Simulation summary

Task: estimate the r2SCAN result for Hf2SiC [P6_3/mmc, #194].
Answer: average volume per atom 15 A^3/atom

Task: estimate the HSE06 result for Y3Fe2Ga3O12 [Ia-3d, #230].
Answer: theoretical minimum vertical gap between the valence and conduction bands 4.06 eV and bandgap calculated with spin–orbit coupling (SOC) 4.06 eV

Q: What does r2SCAN+rVV10 give for Nb4Rh2Te13 [C2/m]?
A: The theoretical band gap is 0.0 eV.

Task: estimate the RPBE result for a (1 1 0)-oriented CsCl-type FeCo surface (slab: large).
Answer: DFT (RPBE) adsorption energy for H* -0.456 eV, ΔE_CO* (RPBE) -1.48 eV and relative adsorption energy Ead(H) − Ead(CO) at the RPBE level 1.02 eV

Q: What does r2SCAN give for Y2Fe2B2C [C2/m]?
A: The formation energy per atom is -0.4 eV per atom.

Task: estimate the HSE06 result for Cs2HgTe [Fm-3m].
Answer: theoretical band gap 2.4 eV

Q: What does r2SCAN+rVV10 give for a (1 0 1)-oriented Sr3NiZn2 surface [Pnma, #62]?
A: The E_surf is 0.5 J/m^2.

Q: What does r2SCAN+rVV10 give for a (1 0 3)-oriented ordered ZnTe0.75Se0.25 surface [I-42m, #121]?
A: The E_surf is 0.6 J/m^2.

Q: What does r2SCAN+rVV10 give for a (0 0 1)-oriented CaAl(HAsO4)(AsO4)·2H2O surface [P2_1, #4]?
A: The IP is 7.7 eV.

Q: What does r2SCAN give for Ag7Te2Se2 [Cm, #8]?
A: The average volume per atom is 24 A^3/atom.

Q: What does r2SCAN give for Cd2Zn2Te3Se [C2]?
A: The ρ_calc is 5.64 g/cm3, the signed distance to the hull of all other phases (positive above) is 25 meV per atom and the cohesive energy is 2.41 eV per atom.

Q: What does r2SCAN give for interstitial chlorine in Zr3NbC4 [R-3m, #166]?
A: The net spin moment change of the simulation cell after inserting one chlorine atom is 0.00 μB.

Q: What does r2SCAN give for a (1 3 1)-oriented monoclinic Nb6C5 surface [C2/m, #12] (remark: on (131), with the saddle 0.07 eV below the gas)?
A: The H2O dissociation barrier starting from the gas-phase molecule at the r2SCAN level is 0.00 eV.

Task: estimate the RPBE result for a (1 1 0)-oriented Pd4Ag3 surface [Immm, #71] (remark: on (110), next to Ag and Pd).
Answer: DFT-RPBE O2 dissociation barrier relative to the adsorbed molecule 1.07 eV, dissociative adsorption barrier of gas-phase O2 (RPBE) 0.71 eV, final-state energy EFS for O2 dissociation (adjacent fragments, RPBE) -0.71 eV and DFT-RPBE transition state energy for dissociative chemisorption of O2 0.711 eV

Q: What does r2SCAN give for Nd2InTe [R-3m, #166] (elements: metals)?
A: The minimum anti-site pair energy is 0.50 eV.

Q: What does LDA give for Nb3AlC2 [P63/mmc]?
A: The bulk elastic modulus is 223 GPa.

Task: estimate the r2SCAN result for a (1 1 0)-oriented Ca8Mg8(AsO4)7(SeO4)F8 surface [C2, #5].
Answer: E_surf 1.0 J/m^2

Q: What does r2SCAN+U give for CoAs2O6 [P-31m, #162]?
A: The rigidity modulus is 86 GPa and the Young's modulus of elasticity is 221 GPa.

Task: estimate the r2SCAN+rVV10 result for HgMoN2 [P6_3mc, #186].
Answer: average volume per atom 12 A^3/atom

Q: What does r2SCAN give for pyrargyrite (Ag3SbS3) [R3c, #161]?
A: The formation energy per atom is -0.2 eV per atom.
Measurements on Ag3SbS3 (R3c) find a formation enthalpy of -141 kJ/mol (at 298 K, by electromotive force measurements).

Task: estimate the r2SCAN result for CrWO4 [Cmmm, #65].
Answer: total magnetic moment per atom 0.0 μB/atom

Q: What does HSE06 give for Mg2HgCdS4 [I-42m, #121]?
A: The formation energy per atom is -1.0 eV per atom.

Task: estimate the r2SCAN result for monoclinic double perovskite Sr2ScNbO6.
Answer: total magnetic moment per atom 0.0 μB/atom

Q: What does rev-vdW-DF2 give for Sb8O(NO3)(PO4)7 [Cm]?
A: The ρ_calc is 4.32 g/cm3 and the signed distance to the hull of all other phases (positive above) is 62 meV per atom.